First-principles data

orthorhombic ordered Hf$_{0.25}$Zr$_{0.75}$N (Imm2), (100) slab, 7.9 Å thick film | r2SCAN meta-GGA | DOS within ~0.2 eV of E$_{F}$ 0.504 states/eV per atom
trigonal ordered Si$_{1.5}$Ge$_{0.5}$C (P3m1), Ge$_{\mathrm{C}}^{0}$ center (site 2 of 2), vs. pure elements, 24 atoms/cell | DFT (PBEsol) | formation energy 1.16 eV
CaSi4 (Fmmm) | DFT (PBE) | DOS within ~0.4 eV of E$_{F}$ 0.364 states/eV per atom
trigonal TaSiC$_{2}$ (P3m1) | PET-OMAD-S (machine-learned potential) | bulk modulus B 208 GPa
hexagonal RhRu$_{3}$ (P-6m2) | SevenNet-0 (machine-learned potential) | cell volume per atom 14.0 Å^3/atom
rhombohedral TaS$_{2}$ (R-3m) | PBE+D3(BJ) | cell volume per atom 19.0 Å^3/atom [experimental value: TaS2 (Fmm2): volume 35.06 Å³/atom (diffraction)]
InGaAl2O6 (#8) | MACE-MPA-0+D3(BJ) (machine-learned potential) | Voigt–Reuss–Hill shear modulus 52.01 GPa | E$_{Hill}$ 139.7 GPa | Γ-point frequency of the computational cell's topmost phonon branch 778.9 cm^-1 | E$_{mix}$ (ref. GaAlO$_{3}$ and InAlO$_{3}$, both Cm) 57.48 meV atom⁻¹ | ν$_{H}$ 0.343 | polycrystalline longitudinal sound velocity 6.528 km s⁻¹
trigonal In$_{5}$GaP$_{6}$ (P31m), (10-10) slab, 12.5 Å thick film | PW91 (remark: doubtful: it includes the strain energy of another functional's geometry) | surface energy σ 0.54 J/m^2
HfZrS4 (P2/m), sheet, 1 layer | optB88-vdW | cleavage energy E$_{cl}$ 0.42 J/m^2
trigonal CrNiTe$_{2}$ (P-3m1), (11-20) slab, 8.0 Å thick film | DFT (PBE) | surface energy σ 0.45 J/m^2
trigonal ordered Mg$_{0.25}$Zn$_{0.75}$S (P3m1), (11-20) slab, 5.7 Å thick film | RPBE (remark: doubtful: it includes the strain energy of another functional's geometry) | surface energy σ 0.38 J/m^2
orthorhombic ordered Sn$_{0.75}$Ge$_{0.25}$O$_{2}$ (Immm), V$_{\mathrm{Sn}}^{0}$ center (site 1 of 2), vs. pure elements, 24 atoms/cell | DFT (PBE) (remark: doubtful: it includes the strain energy of another functional's geometry) | formation energy 11.46 eV